{"formula": "rocksalt chromium mononitride", "xc": "CHGNet 0.3.0 (machine-learned potential)", "remark": "not the ground state", "cell volume per atom [Å³ per atom]": 9.0, "observed": "volume = 8.92 Å³/atom (diffraction)"}
{"formula": "Tl2PbSnF6", "sg": "#123", "xc": "PBEsol", "cell volume per atom [Å³ per atom]": 20.6}
{"formula": "SnSi4C5", "sg": "#156", "case": "at a pressure of 1.5 GPa", "xc": "GW (G0W0@PBE)", "calculated band gap [eV]": 1.30}
{"formula": "KCu3MnS4", "sg": "#215", "xc": "PBEsol", "lattice parameter along the a axis [Å]": 5.664, "mass density [g/cm^3]": 3.774, "mean distance to the closest neighbouring atom [Å]": 2.291}